Computed values

Within r²SCAN, CuRhLu2Ge4 [Amm2, No. 38] (remark: doubtful: it includes the strain energy of another functional's geometry) is found to have a heat of formation of -0.59 eV/atom.
TiHfMg2N4 [P1, No. 1] was studied in GGA-PBEsol, where its heat of formation equals -1.54 eV/atom.
Within GGA-PBEsol, Fe4O5 [Cmcm, No. 63] (remark: not the ground state) is found to have an average volume per atom of 9.3 Å3/atom. As measured, Fe4O5 (Cmcm) has a volume of 9.94 Å³/atom (diffraction).
Within N12, SnHgAg2STe3 [Cc, No. 9] (remark: without LO-TO splitting) is found to have a highest optical phonon frequency at Γ of 288 cm⁻¹.